* Sc5P4O (I4, #79): DFT (PBEsol) density of states within about 0.4 eV of the Fermi level 0.215 states/eV per atom
* AlPd3Pt4 (C2/m, #12): DFT (PBEsol) density of states within about 0.4 eV of the Fermi level 0.942 states/eV per atom
* hexagonal close-packed Al: revTPSS density of states within about 0.4 eV of the Fermi level 0.398 states/eV per atom
* In3Se2S2 (R3m): r²SCAN+rVV10 density of states within about 0.4 eV of the Fermi level 0.316 states/eV per atom
* B2 AlFe: DFT (r2SCAN) density of states within about 0.4 eV of the Fermi level 1.036 states/eV per atom, spin polarisation near the Fermi level -78.90 %, largest spin moment on one atom 0.867 μB; vs experiment: ordered moment 0 μB (for Fe)
* LuB2C2 (P4/mbm, #127), N substituting for C, 25% N doping: DFT (PBEsol) density of states within about 0.4 eV of the Fermi level 0.168 states/eV per atom
* Zr4TiC5 (C2/m): hybrid DFT (HSE06) density of states within about 0.4 eV of the Fermi level 0.111 states/eV per atom
* Sn4Au3U3 (I-43d, #220), neutral Au on the Sn site, simulation box of 40 atoms: DFT (PBEsol) (remark: not the ground state) density of states within about 0.4 eV of the Fermi level 2.221 states/eV per atom, spin polarisation near the Fermi level 74.70 %, net spin moment of the cell 22.86 μB, largest spin moment on one atom 1.853 μB